First-principles data

## CaAu2O4 in I4_1/a, #88
TASK results
calculated band-gap energy: 2.16 eV

## MgZrRu4 in F-43m, #216, under biaxial strain of +3% in the (001) plane, other dimensions fixed
PET-OMAD-S (machine-learned potential) results
E_strain: 29.74 meV/atom
mean in-plane normal stress in the tension-positive convention: 10.56 GPa

## B3AlP3As in Amm2, #38, under 1.5 GPa
HSE06 results
frequency of the lowest Γ-point optical mode (negative values denote imaginary frequencies): 73.11 1/cm

## BaSc2S2Se2 in Cccm, #66
MACE-MPA-0 (machine-learned potential) results
bulk modulus K: 28 GPa

## VSTe in P3m1
rVV10 results
total magnetic moment per atom: 0.38 μB/atom

## BaCaCdO3 in Cmcm, #63
r2SCAN+D3(BJ) results
remark: doubtful: it includes the strain energy of another functional's geometry
formation enthalpy: -2.28 eV per atom

## AlN in Fm-3m, at 20 GPa
r²SCAN results
a-axis lattice constant: 3.949 angstrom
crystallographic density D_x: 4.420 g cm⁻³
average distance from each atom to its closest neighbor: 1.975 angstrom
shortest bond length from Al to its first coordination sphere: 1.975 angstrom
longest center-to-vertex distance in the Al coordination polyhedron: 1.975 angstrom
volumetric strain: -6.151 %
experiment: AlN (Fm-3m) at ambient pressure: a = 4.045 Å (powder); AlN (wurtzite, P63mc) at ambient pressure: density = 3.3 g/cm³ (298 K)

## ordered Ga0.4Al0.6N in I4/mmm, #139
HSE06 results
calculated band-gap energy: 3.39 eV
experiment: Ga0.4Al0.6N (alloy, wurtzite, P63mc): band gap = 4.72 eV (film, 295 K, optical transmission)

## Sr2Ru4SiGe3 in Amm2, #38
vdW-DF2 results
N(E) within ~0.4 eV of E_F: 0.521 states/eV per atom
ΔE_mix vs. I4/mmm SrRu2Ge2 and I4/mmm SrRu2Si2: -3.328 meV/atom

## AuB in P-3m1
PBEsol results
V/N: 12.5 Å³/atom

## YRhIn2 in Cmcm, #63
PBEsol results
formation enthalpy: -0.65 eV per atom

## KNaLiVSe4 in I-4, #82
r²SCAN results
remark: doubtful
static dielectric constant ε_0: 10.4

## SrZnPt2Sn in I-4m2, #119
PBEsol results
formation enthalpy: -0.69 eV per atom

## hexagonal CdSe, under 0.5 GPa
PBEsol on HSE06 bands with spin–orbit coupling results
one-third of the trace of the electron mobility tensor at 300 K: 714.3 cm² V⁻¹ s⁻¹
μ_e in the basal plane at 300 K: 708.4 cm² V⁻¹ s⁻¹
300 K electron mobility along the crystallographic c-axis: 726.0 cm² V⁻¹ s⁻¹
300 K hole mobility μ_p, avg. over crystal directions: 39.64 cm² V⁻¹ s⁻¹
hole mobility perpendicular to the c axis at 300 K: 42.50 cm² V⁻¹ s⁻¹
out-of-plane (c-axis) hole mobility at 300 K: 33.91 cm² V⁻¹ s⁻¹
experiment: CdSe (P63mc): hole mobility = 75 cm²/(V s) (single crystal, 298 K, drift mobility, semi-insulating, vapour-grown, transient EBC time-of-flight); CdSe (P63mc) at ambient pressure: electron mobility = 650 cm²/(V s) (295 K), electron mobility = 720 cm²/(V s) (300 K, drift mobility), hole mobility = 75 cm²/(V s) (300 K), hole mobility = 50 cm²/(V s) (300 K); CdSe (wurtzite, P63mc) at ambient pressure: electron mobility = 660 cm²/(V s)

## CuHf3N4 in Pm-3m
PBEsol results
calculated band-gap energy: 0.00 eV

## RbKMg2As2 in P4mm
PBEsol results
elastic stiffness coefficient c13: 15.48 GPa
elastic stiffness coefficient c33: 36.77 GPa
elastic stiffness coefficient c44: 12.59 GPa
ν_H: 0.229
polycrystalline longitudinal elastic wave velocity v_l: 3.944 km/s
polycrystalline transverse sound velocity: 2.339 km/s

## LaY4LiS8 in I-4, #82
MACE-MPA-0 (machine-learned potential) results
V/N: 21.2 Å³/atom

## MgZn5O6 in C222, #21
r2SCAN+D3(BJ)-ATM results
remark: doubtful: it includes the strain energy of another functional's geometry
formation enthalpy: -1.84 eV per atom

## MgLaAgP2 in Cm, #8
PET-OMAD-S (machine-learned potential) results
frequency of the highest optical mode at Γ in the computed cell: 308.1 1/cm

## Mo4W3Al in Pmmm, #47
r²SCAN results
crystallographic density D_x: 12.80 g cm⁻³
average distance from each atom to its closest neighbor: 2.699 angstrom
a-axis lattice constant: 3.171 angstrom
lattice parameter b: 4.444 angstrom
unit-cell edge length c: 8.860 angstrom
mean first-shell distance at the Mo site: 2.877 angstrom

## Mg2GeO4 in Fd-3m, #227, under 6 GPa
PET-OMat-S (machine-learned potential) results
frequency of the lowest Γ-point optical mode (negative values denote imaginary frequencies): 204.4 1/cm
lattice thermal conductivity at 300 K, averaged over x, y and z: 39.51 W/m-K
average lattice thermal conductivity of the isotopically pure crystal at 300 K: 41.69 W/m-K

## LaRhNiGa2 in I-4m2, #119
r²SCAN results
N(E) within ~0.2 eV of E_F: 0.679 states/eV per atom
Drude plasma energy ħω_p averaged over directions: 4.311 eV
in-plane Drude plasma frequency: 3.491 eV
c-axis unscreened plasma energy: 5.601 eV
directionally averaged resistivity–mean free path product: 12.87 10⁻¹⁶ Ω m²
product of resistivity and electron mean free path in the ab plane: 17.32 10⁻¹⁶ Ω m²

## SnPb3STeSe2 in Pmm2, #25, +2% strain applied along the [100] axis
optB88-vdW results
remark: without LO-TO splitting
ω_max(Γ): 169 1/cm

## RbAg2F3 in Immm
HISS results
calculated lowest direct band-gap energy E_dir: 4.168 eV